DFT results

According to HSE06, Na₂MgHgF₆ (space group R3) (R3 order with 77% unlike pairs) has a mean atomic volume of 14 Å3/atom.
According to r2SCAN, YMn2O6 (space group P-31m) has a mean density of states in a window of roughly ±0.2 eV centred on EF of 0.515 states/eV per atom, a spin polarization ratio near the Fermi energy of 100 % and a largest atomic spin magnetic moment of 2.619 μB.
According to HSE06, In6AlSb7 (space group R3m) (-1.5% uniaxial strain along [1-100]) has a calculated lowest direct bandgap of 0.464 eV.
According to TASK, LiCoCl₃ (space group Cmc2₁) (spins ferromagnetic) has a calculated electronic band gap of 1.3 eV.
According to PBEsol, PdFe₂Te₄ (space group C2/m) has a heat of formation of -0.2 eV atom⁻¹.
At the r2SCAN level, LaAgZn₂ (space group Fm3̄m) (on the lattice of ZrAgZn2) shows a mean density of states in a window of roughly ±0.2 eV centred on EF of 0.269 states/eV per atom and a mean Fermi speed of 5.870 10⁵ m/s.
At the HSE06 level, In5GaSe8 (space group I-4) shows a calculated electronic band gap of 0.0 eV.
According to r2SCAN+D3(BJ), C₃₈H₂₂ (space group P2₁/c) (at 2 GPa) has a minimum optical phonon frequency ω_min at the Γ point (imaginary modes negative) of 40.27 cm⁻¹.
At the r2SCAN+D4 level, Sb₄O₂S₂TeSe (space group P1̄) (P-1 order with 100% unlike pairs) (remark: doubtful: it includes the strain energy of another functional's geometry) shows a heat of formation of -0.7 eV atom⁻¹.
At the PBEsol level, Ni4Co2AuIn3 (space group Pm) shows a mean density of states in a window of roughly ±0.2 eV centred on EF of 1.075 states/eV per atom, a spin polarization ratio near the Fermi energy of -54.28 % and a largest atomic spin magnetic moment of 1.849 μB.
According to r2SCAN+SOC, Sc₄ZrN₅ (space group I4/m) has a mean atomic volume of 11 Å3/atom.
At the PBEsol0 level, RuAgF₆ (space group R3̄) (-1.2% uniaxial strain along [0001]) shows a largest atomic spin magnetic moment of 2.253 μB.
According to r2SCAN, In3AlP3As (space group Cm) (+2.4% biaxial strain in the (010) plane, other dimensions held) has a conduction-band effective mass of 0.08 m_0.
At the PBEsol level, PbSn₂HgTe₄ (space group Imma) (Imma order with 62% unlike pairs) shows a heat of formation of -0.2 eV atom⁻¹.
In the lab, Mg0.5Zn0.5O (alloy) shows a band gap of 4.5 eV (film, metastable solid solution). At the HSE06 level, MgZnO₂ (space group C2/m) (+3% biaxial strain in the (001) plane) shows a calculated electronic band gap of 3.5 eV.
Measurements on CrSe (P63/mmc) find a volume of 17.97 Å³/atom (diffraction). At the MS0 level, CrSe (space group P6₃/mmc) shows a mean atomic volume of 19 Å3/atom.
According to r2SCAN, Li₃Tl (space group Fm3̄m) has a mean density of states in a window of roughly ±0.2 eV centred on EF of 0.365 states/eV per atom, a mean Fermi speed of 9.149 10⁵ m/s, a G_Hill of 14.66 GPa, a Hill-averaged Young's modulus of 36.83 GPa, a stiffness matrix element C11 of 32.61 GPa and a stiffness matrix element C12 of 21.46 GPa.
At the SevenNet-0 (machine-learned potential) level, Ta₂WCo₅ (space group Pmmm) shows a mean atomic volume of 13 Å3/atom.
According to PBEsol+DMFT, Cs₂MnF₂Cl₄ (space group I4/mmm) has a calculated electronic band gap of 1.9 eV.
According to MS-PBEl, TaMoSi₂C₄ (space group P3m1) has a mean density of states in a window of roughly ±0.4 eV centred on EF of 0.392 states/eV per atom.
According to r2SCAN+D3(BJ), Hf₂VS₆ (space group R3̄) (remark: doubtful) has a mean density of states in a window of roughly ±0.2 eV centred on EF of 0.356 states/eV per atom.
According to r2SCAN, α′-Ag3In (space group Pm-3m) (+2.4% uniaxial strain along [110], other dimensions held) has a mean density of states in a window of roughly ±0.2 eV centred on EF of 0.289 states/eV per atom, a mean Fermi speed of 12.79 10⁵ m/s, a ΔE vs. the undeformed cell of 3.875 meV atom⁻¹ and a uniaxial tensile stress (negative in compression) of 2.691 GPa.
At the rVV10 level, Cu₃Ga₃Se₄Te₂ (space group Cm) shows a mean atomic volume of 26 Å3/atom.
At the HISS level, SrFeRhAs2 (space group C2) (remark: doubtful: it includes the strain energy of another functional's geometry) shows a ΔE relative to the I4̄m2 configuration of -21.88 meV atom⁻¹.